Au1 La2 Rb3 S4 (space group R-3m) was studied in r2SCANh, where its calculated lowest direct bandgap equals 3.07 eV, its calculated Eg^SOC equals 2.95 eV, its ρ equals 4.42 g/cc and its formation energy ΔEcp relative to the most competing phases equals 25 meV per atom.
Within HSE06 hybrid DFT, B1 N1 (space group P-62c) is found to have a calculated lowest direct bandgap of 5.43 eV. Measurements on B1 N1 (hexagonal (layered), P63/mmc) find a smallest direct gap of 6.42 eV (film, 300 K, photocurrent excitation spectroscopy).
ZnAl2SnP4 (space group I-4) was studied in HSE06 hybrid DFT, where its calculated lowest direct bandgap equals 2.18 eV and its calculated Eg^SOC equals 2.02 eV.
Within HSE06 hybrid DFT, K1 O2 Ta1 (space group P63/mmc) is found to have a calculated lowest direct bandgap of 1.96 eV.
Al2 Ge1 S4 (space group P31m) was studied in HSE06+D3, where its calculated lowest direct bandgap equals 1.93 eV, its calculated Eg^SOC equals 1.83 eV, its ρ equals 2.90 g/cc and its formation energy ΔEcp relative to the most competing phases equals 130 meV per atom.
Cu3 S2 Se1 Ta1 Te1 (space group Cm) was studied in HSEsol, where its calculated lowest direct bandgap equals 2.88 eV and its ρ equals 5.97 g/cc.
Within HSE06+D3, Li2CdSiTe4 (space group I-4) is found to have a calculated lowest direct bandgap of 2.63 eV, a calculated Eg^SOC of 2.17 eV, a ρ of 4.80 g/cc and a formation energy ΔEcp relative to the most competing phases of 22 meV per atom.
Within r2SCAN+U, Ni1 O3 Te1 (space group R-3) is found to have a calculated lowest direct bandgap of 3.13 eV and a calculated Eg^SOC of 3.08 eV.